DFT results

B$_6$C (R-3m, #166)
functional: LDA
calculated VBM–CBM gap: 0.00 eV

ordered Zr$_{0.5}$Ti$_{0.5}$O$_2$ (C2, #5)
functional: DD-PBE0
calculated VBM–CBM gap: 4.48 eV
experiment: Zr0.5Ti0.5O2 (alloy, Pbcn): band gap 3.65 eV (diffuse reflectance at room temperature)

ordered ZnSe$_{0.125}$Te$_{0.875}$ (P3m1, #156), (10-10)-plane biaxial strain: -3%, cell clamped out of plane
functional: r2SCAN
calculated VBM–CBM gap: 1.19 eV

BiSbIn$_2$O$_6$ (R3, #146)
functional: HSE06
calculated VBM–CBM gap: 4.21 eV

half-Heusler NaCdAs
functional: HSEsol
calculated VBM–CBM gap: 0.24 eV

Zr$_6$CB$_5$ (P4/mmm, #123), lattice fixed to that of Zr$_6$CN$_5$
functional: r²SCAN+rVV10
calculated VBM–CBM gap: 0.00 eV

ordered Mg$_{0.5}$Hg$_{0.5}$O (R-3m, #166), at a pressure of 16 GPa
functional: GW (G0W0@PBE)
calculated VBM–CBM gap: 2.44 eV

YGaSi$_2$ (P4/mmm, #123)
functional: HSE06
calculated VBM–CBM gap: 0.00 eV

tetragonal manganese mononitride, under uniaxial strain of +3% in the [110] direction, other dimensions fixed
functional: AM05
calculated VBM–CBM gap: 0.00 eV

CaSn$_2$Se$_3$ (Immm, #71), strained +0.75% in shear between [001] and [010]
functional: DD-RSH-CAM
calculated VBM–CBM gap: 0.65 eV

SrLaAgSSe$_2$ (Cmcm, #63)
functional: vdW-DF-C09
calculated VBM–CBM gap: 1.67 eV

K2PbI4 (C2/m)
functional: HSE06
calculated VBM–CBM gap: 3.23 eV

Pt$_2$CoNi (C2/m, #12)
functional: MS0
calculated VBM–CBM gap: 0.00 eV

BaGe$_2$F$_6$ (Immm, #71)
functional: HSE06
calculated VBM–CBM gap: 4.57 eV

Sr$_3$CaTa$_2$O$_9$ (P-3m1, #164)
functional: r²SCAN+D3(BJ)
calculated VBM–CBM gap: 3.90 eV

GaBP$_2$ (P3m1, #156), (10-10) in-plane biaxial strain of +2.4%
functional: HSE06
calculated VBM–CBM gap: 0.76 eV